We ran PET-MAD-S 1.6 (machine-learned potential) on In2Al3PAs4 in I-4m2 and found that its shear modulus (Hill average) is 34.93 GPa, its Young's modulus (Hill average) is 88.97 GPa, its elastic constant C11 is 119.2 GPa, its elastic constant C12 is 27.98 GPa, its elastic constant C13 is 49.48 GPa and its elastic constant C33 is 96.86 GPa.
We ran PET-OMat-S (machine-learned potential) on Ag2Au2Ba2GeSn3 in C2, monoclinic and found that its energy of formation is -0.49 eV per atom.
We ran TASK on CsI6In2La in R3, rhombohedral (-0.8% equibiaxial strain in (0001)) and found that its calculated smallest direct gap is 2.662 eV.
When IPTe in P3m1, trigonal is calculated with HSE06+D3, the calculated band gap is 1.23 eV.
We ran r2SCAN+D3(BJ) on Al3As2InN2 in Cm, monoclinic and found that its density of states within about 0.2 eV of the Fermi level is 0.085 states/eV per atom.
We ran r2SCAN on CaPdAgGa in R3m (on the lattice of CaPdCuGa) and found that its resistivity from phonons at 300 K (in the basal plane) is 23.92 μΩ cm, its resistivity from phonons at 300 K (along c) is 105.5 μΩ cm, its electron-phonon coupling constant λ is 1.243 and its electrons' mean free path at 300 K is 3.243 nm.
We ran PBEsol on chalcopyrite-type zinc tin antimonide (+1.5% equibiaxial strain in (110)) (remark: without LO-TO splitting) and found that its top optical phonon is 197 cm⁻¹.
We ran MACE-MPA-0 (machine-learned potential) on LaY2Au2Zn in I4mm and found that its bulk modulus is 66 GPa.
When HfO8Sn3 in P-4m2, tetragonal ([001] axis strained by -1.5%, remaining dimensions unchanged) is calculated with r2SCAN, the energy relative to the unstrained cell is 2.159 meV/atom and the uniaxial stress, positive in tension is -3.384 GPa.
When Cu4GeMg2Zr in P4/mmm, tetragonal is calculated with PBEsol (remark: without LO-TO splitting), the top optical phonon is 315 cm⁻¹.
We ran HSE06 on SrYF5 in P-1 and found that its calculated band gap is 7.84 eV.
When gamma-indium monoselenide in R3m, rhombohedral (+3% shear, axes [1-100] and [0001]) is calculated with HSE06+D3, the calculated smallest direct gap is 1.208 eV, the energy relative to the unstrained cell is 0.518 meV/atom and the shear stress is 0.194 GPa. Measurements on unstrained InSe (rhombohedral, R3m) find a smallest direct gap of 1.35 eV.
We ran r2SCAN on Ag2InNi3 in R-3m, rhombohedral (lattice parameters set to Mg2Ni3In values) and found that its resistivity from phonons at 300 K (in the basal plane) is 26.67 μΩ cm, its resistivity from phonons at 300 K (along c) is 20.67 μΩ cm, its electron-phonon coupling constant λ is 0.304 and its electrons' mean free path at 300 K is 5.318 nm.
When CaNiPb2Rh in I-4m2, tetragonal is calculated with LDA, the density of states within about 0.2 eV of the Fermi level is 0.535 states/eV per atom.
When AsPdSc in F-43m, cubic is calculated with PBEsol, the mean electron mass is 0.58 electron masses.
When AlZr3 in Pmm2 is calculated with r2SCAN+SOC, the volume is 21.5 Å³ per atom. Experiment gives AlZr3 (Pm-3m) a volume of 21.18 Å³/atom (diffraction).
We ran PET-OMat-S (machine-learned potential) on AlCuNiZn in P4mm, tetragonal and found that its lowest optical phonon at the zone centre (negative if imaginary) is 149.1 cm⁻¹.
When Nb2Mn3Ge in R-3m is calculated with HISS, the density of states within about 0.2 eV of the Fermi level is 0.392 states/eV per atom, the spin polarisation near the Fermi level is -3.68 % and the largest spin moment on one atom is 4.189 μB.
We ran HSE06 on Fe2LaLuO6 in R32, rhombohedral and found that its calculated band gap is 2.02 eV.
When AuCd-type MoPt (under uniaxial strain of -1% in the [001] direction) is calculated with HSE06, the density of states within about 0.2 eV of the Fermi level is 0.414 states/eV per atom, the mean Fermi velocity is 5.572 10⁵ m/s, the energy relative to the unstrained cell is 2.199 meV/atom and the uniaxial stress, positive in tension is -4.723 GPa.
We ran r2SCAN+SOC on Al5As2P2Sb in R3m, rhombohedral (P = 6 GPa) and found that its volume is 21.6 Å³ per atom.
We ran LDA on AlSe (aluminum monoselenide) in R3m, rhombohedral and found that its energy of formation is -0.69 eV per atom.
When Ba4BrClP2 in P2/m, monoclinic is calculated with r2SCAN+D3(BJ)-ATM, the volume is 36.1 Å³ per atom.
We ran r2SCAN on SiO2 (silicon dioxide) in P6_322, hexagonal (+2.25% shear, axes [11-20] and [1-100]) and found that its energy relative to the unstrained cell is 0.963 meV/atom and its shear stress is 1.022 GPa.